First-principles data

Within DFT (PBEsol), the (100) surface of CdHgZnTe3 (space group Imm2) (9.0 Å film) is found to have a surface energy of 0.25 J/m².

Within revTPSS, wurtzite CdS (space group P63mc) (remark: doubtful: it includes the strain energy of another functional's geometry) is found to have a formation energy of -0.56 eV per atom. Experiment gives CdS (P63mc) a formation enthalpy of -0.839 eV/atom (single crystal, 298 K).

Ti3SiC4 (space group P-43m) was studied in DFT (PBEsol), where its birefringence (extraordinary less ordinary index) equals 0.000.

The (10-10) surface plane of trigonal ordered CuIn0.5Al0.5O2 (space group P-3m1) (slab thickness = 10.6 Å) was studied in r2SCAN meta-GGA, where its calculated smallest direct gap equals 1.134 eV.

Within r2SCAN meta-GGA, the N_O defect (4-fold site) in trigonal CsSbP2O8 (space group P-3) (12.5% N-doped) is found to have a net spin moment of the cell of 1 μB.

cubic ordered Ba0.5Sr0.5Pb3 (space group Fm-3m) was studied in DFT (PBE), where its formation energy equals -0.37 eV per atom.

Within HSE06@PBE, the (010) surface plane of orthorhombic TeO2 (space group P2_12_12_1) (slab thickness = 7.4 Å) is found to have a calculated smallest direct gap of 4.449 eV. Experiment gives bulk TeO2 (alpha-TeO2 (paratellurite), P41212) a smallest direct gap of 3.79 eV (powder, diffuse reflectance spectroscopy).

Within HSE06@PBE, a sheet of CdCl2 (space group R-3m) (2 layers) is found to have an ionization energy of 8.91 eV.

The (11-20) surface plane of hexagonal Nb2MoCN2 (space group P-6m2) (slab thickness = 7.4 Å) was studied in DFT (PBE), where its work function equals 4.12 eV.

The In_Zr defect in trigonal ZrSnSe4 (space group P-3m1) (25% In-doped) was studied in r2SCAN meta-GGA, where its calculated widest gap near the Fermi level equals 0.450 eV and its calculated gap between filled and empty levels equals 0.000 eV.

Co2CuAl (space group C2/c) was studied in EAM (force field), where its bulk modulus equals 88 GPa.

The V_O^0 defect (site 5 of 6) in trigonal La3YO6 (space group P3m1) (40-atom simulation cell, with respect to the elemental phases) was studied in r2SCAN+rVV10, where its formation energy equals 6.95 eV.

Within DFT-LDA, the (100) surface plane of monoclinic ordered Ge0.8Si0.2 (space group C2/m) (17.1 Å film with H-terminated surfaces) is found to have a surface energy relative to the bulk and H2 molecules of 0.340 J/m².

Within DFT-LDA, orthorhombic ordered In0.75Al0.25As0.5P0.25Sb0.25 (space group Amm2) is found to have a volume of 27.2 Å³ per atom.

A nanosheet of rhombohedral ordered In0.5Ga0.5Se (space group R3m) (3L) was studied in r2SCAN+rVV10 (remark: doubtful), where its electron affinity equals 4.25 eV.

Within DFT (PBE), the (110) surface plane of tetragonal Mn2ZnAl (space group P4/mmm) (slab thickness = 5.7 Å) is found to have a magnetic moment of 1.45 μB per atom.